Calculations on HfCr4Al3 [P4/mmm] with DFT-r2SCAN yield an elastic constant C13 of 87.10 GPa, an elastic constant C33 of 217.8 GPa, an elastic constant C44 of 125.6 GPa, a largest spin moment on one atom of 2.886 μB, a Poisson's ratio (Hill average) of 0.200 and a longitudinal speed of sound in a polycrystal of 6.228 km/s.

With WC, we obtain for NbWCoCu [No. 25] (remark: doubtful: it includes the strain energy of another functional's geometry) a formation energy of 0.10 eV/atom.

With DFT-PBEsol, we obtain for anti-La2O3-type magnesium nitride (-3% biaxial strain parallel to (11-20)) an electron effective mass of 0.19 m_e.

With vdW-DF-cx, we obtain for Li3BiSe4 [No. 121] a calculated smallest direct gap of 0.672 eV.

With DFT-HSE06, we obtain for PtPdCu3 [No. 44] (remark: doubtful: it includes the strain energy of another functional's geometry) a formation energy of -0.12 eV/atom.

With SCAN, we obtain for Pt3SSe2Te3 [No. 156] a calculated band gap of 0.00 eV.

With GFN1-xTB (tight binding), we obtain for Pb3SnSe3Te [No. 38] (-2% biaxial strain parallel to (001)) an energy relative to the unstrained cell of 11.28 meV/atom and a mean in-plane stress, positive in tension of -3.353 GPa.

With TM, we obtain for Y2SnC [No. 194] (-1.2% uniaxial strain parallel to [11-20]) a density of states within about 0.2 eV of the Fermi level of 0.368 states/eV per atom.

With DFT-r2SCAN, we obtain for cesium hexafluorobromate [No. 166] (+3% uniaxial strain parallel to [0001]) an energy relative to the unstrained cell of 0.290 meV/atom and a uniaxial stress, positive in tension of 0.437 GPa.

Calculations on HfZrSi4C6 [No. 8] (+2% biaxial strain parallel to (001)) with DFT-r2SCAN yield a hole mass (harmonic mean over directions) of 0.928 m_e, an energy relative to the unstrained cell of 9.447 meV/atom and a mean in-plane stress, positive in tension of 6.439 GPa.

With PET-OMAD-S (machine-learned potential), we obtain for PtHg4Cu3 [Pmmm] a shear modulus (Hill average) of 23.34 GPa, a Young's modulus (Hill average) of 65.93 GPa, a Poisson's ratio (Hill average) of 0.412, a longitudinal speed of sound in a polycrystal of 3.198 km/s, a transverse speed of sound in a polycrystal of 1.236 km/s and an elastic Debye temperature of 165.1 K.

With DFT-PBEsol, we obtain for CsRbLaRuO6 [F-43m] a density of states within about 0.2 eV of the Fermi level of 0.531 states/eV per atom.

Calculations on C7H4Cl2Se [No. 11] with r2SCAN+D3(BJ) yield a formation energy of 0.07 eV/atom.

Calculations on HfFeCoSi [No. 93] with DFT-r2SCAN (remark: doubtful: it includes the strain energy of another functional's geometry) yield a formation energy of -0.27 eV/atom.

Calculations on Fe2CoAl2Ga2 [No. 69] (-1.5% biaxial strain parallel to (001)) with PET-OMAD-S (machine-learned potential) yield a volume of 12.5 Å³/atom.

With GFN1-xTB (tight binding), we obtain for TaAg8 [No. 139] (pressure: 2 GPa) a volume of 18.1 Å³/atom.

When unstrained MnSi0.5Ge0.5 (alloy, B20 cubic chiral, P213) is measured, the saturation moment per atom is 0.5 μB (high-field magnetization). Calculations on Mn2SiGe [No. 4] (-0.8% biaxial strain parallel to (001)) with DFT-r2SCAN yield a magnetic moment of 1.06 μB/atom.

Calculations on PbHg3SSe3 [No. 156] with DFT-PBEsol yield a volume of 30.1 Å³/atom.

Calculations on TiIrCu4 [No. 216] with r2SCAN+rVV10+SOC yield a volume of 12.3 Å³/atom.

With OFR2, we obtain for SnGePb4 [Cm] (at 4 GPa) a calculated band gap of 0.00 eV.

With r2SCAN+rVV10, we obtain for Hf2TaWS8 [No. 156] a volume of 20.4 Å³/atom.

Calculations on PdCu4 [P42/m] with v2-sregTM yield a calculated band gap of 0.00 eV.

Calculations on C26H26Br2N2Te3 [No. 2] with MS0 (remark: doubtful: it includes the strain energy of another functional's geometry) yield a formation energy of -0.01 eV/atom.

With TM, we obtain for FeSi2 [P6/mmm] a density of states within about 0.2 eV of the Fermi level of 0.474 states/eV per atom, a mean Fermi velocity of 5.551 10⁵ m/s, a spin polarisation near the Fermi level of -21.41 %, a largest spin moment on one atom of 2.381 μB and an energy relative to the Cmce structure of 639.6 meV/atom.